{"compound": "rhombohedral Ag", "space_group": "R-3m", "method": "LDA", "electronic density of states near the Fermi level (within about 0.4 eV) [states/eV per atom]": 0.277}
{"compound": "MgGaN", "space_group": "P4/nmm", "method": "GGA-PBE", "remark": "doubtful: it includes the strain energy of another functional's geometry", "ΔHf [eV/atom]": -0.40}
{"compound": "Cs3AgO", "space_group": "P63/mmc", "method": "r²SCAN", "remark": "doubtful", "effective mass of electrons [m_0]": 0.65}
{"compound": "trigonal gold gallium telluride AuGaTe2(11-20) slab", "space_group": "P3m1", "system": "slab thickness = 8.8 Å", "method": "LDA", "mean NN distance [Å]": 2.611, "distance between the top and bottom atomic planes of the slab [Å]": 7.823, "smallest interatomic separation [Å]": 2.538}
{"compound": "rhombohedral scandium bismuth iron oxide ScBi2FeO6", "space_group": "R3", "method": "GGA-PBE", "largest local magnetic moment (spin contribution) [μB]": 3.951}
{"compound": "delta′-NTi2(001) slab", "system": "slab thickness = 6.6 Å", "method": "GGA-PBE", "electronic density of states near the Fermi level (within about 0.2 eV) [states/eV per atom]": 0.734}
{"compound": "rhombohedral BiScSe2Te", "space_group": "R3m", "system": "2D form, 1-layer-thick film", "method": "MACE-MPA-0+D3(BJ) (machine-learned potential)", "ΔHf [eV/atom]": -0.81}
{"compound": "Ga4Al3N4P3", "space_group": "Cm", "system": "C substituting for N (site 4 of 4), 25% C", "method": "GGA-PBEsol", "lattice parameter a [Å]": 11.51, "unit-cell parameter b [Å]": 3.295, "unit-cell edge length c [Å]": 10.74, "mean dopant-site bond length (CN = 4) [Å]": 1.970, "volume change per atom [%]": 0.726}
{"compound": "monoclinic ordered Sn1.5GeSi0.5N4", "space_group": "Pm", "system": "S replacing N (site 1 of 8), 6.25% S doping", "method": "r²SCAN", "net spin magnetic moment per cell [μB]": 0.958, "largest local magnetic moment (spin contribution) [μB]": 0.187}
{"compound": "orthorhombic Ge3Si2Sn(010) slab", "space_group": "Imm2", "system": "18.2 Å slab, dangling bonds saturated with H", "method": "GGA-PBE", "remark": "doubtful: it includes the strain energy of another functional's geometry", "excess energy per unit surface area vs. the bulk and free H2 molecules [J m⁻²]": 0.244}
{"compound": "trigonal N2SiZn(11-20) slab", "space_group": "P3m1", "system": "slab thickness = 7.6 Å", "method": "PET-MAD-S 1.6+D3(BJ) (machine-learned potential)", "specific surface energy [J m⁻²]": 1.49}
{"compound": "hexagonal CSiW2(11-20) slab", "space_group": "P-6m2", "system": "slab thickness = 8.9 Å", "method": "r²SCAN", "electronic density of states near the Fermi level (within about 0.2 eV) [states/eV per atom]": 0.369}
{"compound": "rock-salt HfN(001) slab", "system": "slab thickness = 9.1 Å", "method": "GGA-PBE", "remark": "doubtful: it includes the strain energy of another functional's geometry", "specific surface energy [J m⁻²]": 1.48}
{"compound": "cubic O3W", "method": "LDA", "lattice parameter a [Å]": 3.791, "measured": "a = 3.772 Å (powder)"}
{"compound": "trigonal IPTi", "space_group": "P3m1", "system": "2D form, 1-layer-thick film", "method": "PBE+D3(BJ)", "remark": "doubtful", "IP [eV]": 4.62}
{"compound": "rhombohedral STe2Zr3", "space_group": "R32", "method": "GGA-PBEsol", "theoretical HOMO-LUMO energy gap ΔEHL [eV]": 0.000}